First-principles data

We ran DFT-HSE06 on IrBr3 (space group C2/m) and found that its hole mass (harmonic mean over directions) is 1.248 m_e.
When the (100) surface plane of tetragonal Ta3Mo5 (space group I4/mmm) (9.0 Å film) is calculated with DFT-PBEsol, the density of states within about 0.2 eV of the Fermi level is 0.805 states/eV per atom.
When rhombohedral LaFeO3 (space group R-3c) is calculated with DFT-r2SCAN, the density of states within about 0.2 eV of the Fermi level is 0.326 states/eV per atom, the spin polarisation near the Fermi level is -44.29 % and the largest spin moment on one atom is 3.530 μB. When LaFeO3 (orthorhombic perovskite, Pnma) is measured, the ordered moment is 4.6 μB (for Fe).
When the (100) surface plane of tetragonal Co2B (space group I4/mcm) (4.9 Å film) is calculated with DFT-PBEsol, the mean distance to the nearest neighbour is 1.990 Å, the distance between the film's outermost nuclei is 3.835 Å and the shortest distance between two atoms is 1.976 Å.
When a cadmium-on-magnesium substitution in tetragonal Ca2MgPt4Al3 (space group P-4m2) (1 in 4) is calculated with rMS-RPBEl (remark: doubtful: it includes the strain energy of another functional's geometry), the substitution energy is 0.7 eV.
We ran PET-OMat-S (machine-learned potential) on an yttrium-on-niobium substitution in ilmenite-type LiNbO3 (space group R-3) (1 in 8) and found that its substitution energy is 2.0 eV.
We ran DFT-PBEsol on Na substituting for Ba in Ba2LaRuO6 (space group R-3) (1 in 6) (remark: not the ground state) and found that its net spin moment of the cell is 8 μB and its largest spin moment on one atom is 1.542 μB.
We ran MACE-MPA-0 (machine-learned potential) on tetragonal Zr5C2N3 (space group I4/mmm) and found that its bulk modulus is 256 GPa.
We ran DFT-r2SCAN on a gold-on-copper substitution in monoclinic Li2CuRhO4 (space group P2/m) (1 in 4) (remark: doubtful) and found that its density of states within about 0.4 eV of the Fermi level is 0.301 states/eV per atom and its net spin moment of the cell is 4.111 μB.
When rhombohedral BaAgZn2 (space group R3m) is calculated with DFT-HSE06, the density of states within about 0.2 eV of the Fermi level is 0.478 states/eV per atom and the mean Fermi velocity is 6.563 10⁵ m/s.
When Li2CdLa3Pd3 (space group Amm2) is calculated with PET-OMAD-S (machine-learned potential), the bulk modulus is 53 GPa.
When a tantalum-on-niobium substitution in rhombohedral Zr3NbC2N2 (space group R-3m) (1 in 4) is calculated with HISS, the density of states within about 0.4 eV of the Fermi level is 0.252 states/eV per atom.